Computed values

According to r²SCAN, the Ba-Ag-Zn compound BaAg2Zn3 (P6/mmm) has an average volume per atom of 21.1 Å3/atom. At the r²SCAN level, the V-Cr-Ga compound V4CrGa (C2/m) shows a N(EF) of 0.71 per eV per atom. At the r²SCAN level, Sc2TaNbGe2 (P-4m2) shows a Sc 3d partial density of states at the Fermi level per eV per Sc atom of 0.65, a Ta 5d partial density of states at the Fermi level per eV per Ta atom of 0.49, a Nb 4d partial density of states at the Fermi level per eV per Nb atom of 0.49, a Ge 4s partial density of states at the Fermi level per eV per Ge atom of 0.006 and a Ge 4p partial density of states at the Fermi level per eV per Ge atom of 0.072. At the r2SCAN+rVV10 level, Cs2SbBr6Cl (Fm-3m) shows an energy offset between the first and second valence bands of 0.00 eV. According to r²SCAN, the Pt-Ga compound Pt2Ga13 (P-1) has an enthalpy of formation of -0.17 eV per atom. At the r2SCAN+U level, Sr3Co2WO9 (strontium cobalt tungsten oxide) (C2/m) shows a NN Co–O separation of 1.88 Å, a NN W–O separation of 1.90 Å and a NN Sr–O separation of 2.57 Å. According to HSE, Mn3PaO6 (P1) has a calculated direct band gap of 2.62 eV and a calculated Eg^SOC of 2.50 eV. According to r²SCAN, the Sc-Mg-Hf-Rh compound Sc2MgHfRh4 (R-3m) has a Sc 3d partial density of states at the Fermi level per eV per Sc atom of 0.21, a Hf 5d partial density of states at the Fermi level per eV per Hf atom of 0.27 and a Rh 4d partial density of states at the Fermi level per eV per Rh atom of 0.17. According to r²SCAN, the Mg-Pd-Sn compound Mg2Pd4Sn3 (C2/m) has a CIELAB lightness of 79, a color coordinate a* of -2, a color parameter b* of 10 and a metric chroma C*ab of 10. According to r²SCAN, the Ca-Mg-Au-Ga compound CaMg2Au2Ga2 (R-3m) has a width of the hyperbolic frequency range of 0.00 eV and an average imaginary part of the interband relative permittivity (800–2500 nm) of 30. At the r2SCAN+rVV10 level, C12H8CaN2O6 (P2_1/c) shows a K/μ of 2.84, a longitudinal sound velocity of 4.55 km s⁻¹, a transverse acoustic velocity of 2.23 km s⁻¹, a mean acoustic wave velocity of 2.50 km s⁻¹, a Debye temperature TD of 349 K and a minimum lattice thermal conductivity κ_min of 1.1 W m-1 K-1. According to r²SCAN, the Y-Pd compound Y3Pd7 (C2/m) has a bulk modulus B0 of 122 GPa. At the r²SCAN level, Sr2NiSbN (P4/mmm) shows a 3d orbital population per Ni atom (occupied states) of 8.6, an EF-referenced center of mass of the occupied Ni 3d partial DOS of -2.08 eV, a 5s orbital population per Sb atom (occupied states) of 1.8, an EF-referenced center of mass of the occupied Sb 5s partial DOS of -8.82 eV, a 5p orbital population per Sb atom (occupied states) of 4.5 and an EF-referenced center of mass of the occupied Sb 5p partial DOS of -1.98 eV. According to r²SCAN, the Pd-Pt-Au compound Pd3PtAu (P2_1/c) has an average volume per atom of 15.5 Å3/atom. According to r²SCAN, CaAu3Ge2 (C2/m) has a Drude plasma energy ħΩ_p of 4.40 eV, a vF,rms of 6.76 ×10⁵ m/s, a ρλ of 18.5 ×10⁻¹⁶ Ω m², an ωp,min of 3.54 eV, a maximum Drude plasma frequency of 4.83 eV and an electrical resistivity times electron mean free path (ρ·λ) for transport along the best axis of 16.2 ×10⁻¹⁶ Ω m². According to r2SCAN shifted to the HSE06 gap, AgScCr2O8·2H2O (P-1) has a direct absorption edge (α = 1 μm⁻¹) of 2.93 eV, a calculated absorption onset relative to the band gap of 0.09 eV, a direct absorption edge (α = 10 μm⁻¹) of 3.03 eV, an α at 589 nm (direct transitions only) of 0.00 per μm and an ideal solar cell efficiency η (thickness L = 0.5 μm, direct absorption) of 4.6 %. At the r²SCAN level, Rh2Ga2Ge (rhodium gallium germanide) (P-3m1) shows a 4d orbital population per Rh atom (occupied states) of 8.4, an EF-referenced center of mass of the occupied Rh 4d partial DOS of -2.88 eV, a 4s orbital population per Ga atom (occupied states) of 1.0, an EF-referenced center of mass of the occupied Ga 4s partial DOS of -7.11 eV, a 4p orbital population per Ga atom (occupied states) of 2.0 and an EF-referenced center of mass of the occupied Ga 4p partial DOS of -3.82 eV. At the r²SCAN level, Sc6Co2Ir (Immm) shows a minimum Co–Co interatomic distance of 2.11 Å, a NN Sc–Co separation of 2.53 Å and a NN Sc–Ir separation of 2.71 Å. At the r²SCAN level, ZrTi2Co2 (Cmc21) shows an enthalpy of formation of -0.15 eV per atom. According to r2SCAN with spin–orbit coupling, V2Ru2SbAs (Pm) has a spin-orbit-induced spin splitting in the valence band of 0.00 meV and a conduction-band spin splitting Δc of 0.00 meV. According to r²SCAN, Ta7Fe3B8 (tantalum iron boride) (P6/mmm) has a calculated Eg^SOC of 0.00 eV. When it is measured, the band gap is 0 eV (metallic, no gap). At the r²SCAN level, YBiO2F2 (P-4m2) shows a dE_g/dP of 25.1 meV/GPa, a calculated volumetric deformation potential of the energy gap of -3.31 eV, a calculated dE_g^dir/d ln V of -3.10 eV and an incompressibility K of 132 GPa. According to r2SCAN+rVV10, Ca4Sb2N (I4/mmm) (remark: metallic, and in good metals electrons carry most of the heat) has a K/μ of 1.88, a longitudinal sound velocity of 4.82 km s⁻¹, a transverse acoustic velocity of 2.69 km s⁻¹, a mean acoustic wave velocity of 3.00 km s⁻¹, a Debye temperature TD of 302 K and a minimum lattice thermal conductivity κ_min of 0.65 W m-1 K-1. At the r2SCAN+U+rVV10 level, K3Cr2Cl7 (potassium chromium chloride) (I4/mmm) shows a 3p orbital population per K atom (occupied states) of 6.0, an EF-referenced center of mass of the occupied K 3p partial DOS of -14.31 eV, a 3d orbital population per Cr atom (occupied states) of 4.6, an EF-referenced center of mass of the occupied Cr 3d partial DOS of -2.62 eV, a 3p orbital population per Cl atom (occupied states) of 5.6 and an EF-referenced center of mass of the occupied Cl 3p partial DOS of -4.35 eV.